Calculated properties

Compound  Symmetry  Case  Method  Calculated direct band gap [eV]  measured
rhombohedral MgCN2  R-3m  at 4 gigapascals  HSE06@PBE  5.980  -
monoclinic ZnSc2SeS3  Cm  constrained to the ZnGa2SeS3 lattice  r2SCAN+D3(BJ)-ATM  2.091  -
chalcopyrite MgSiP2  -  uniaxially strained by +1% along [110]  DD-r2SCANH  2.179  unstrained MgSiP2 (I-42d): band gap 2.2 eV
rhombohedral CsLi2AsBr6  R-3  -  HSE06  3.994  -
zinc-blende ZnSe  -  under +3.38% shear between [110] and [001]  vdW-DF-C09  1.190  unstrained ZnSe (zincblende, F-43m): band gap 2.7 eV (298 K)
rhombohedral Hg3Cd5S8  R3m  -  r2SCAN  0.684  -
trigonal Sc2GaAl3N6  P3m1  -  PBEsol  1.860  -
Al2B3P5  Imm2  -  TASK  0.853  -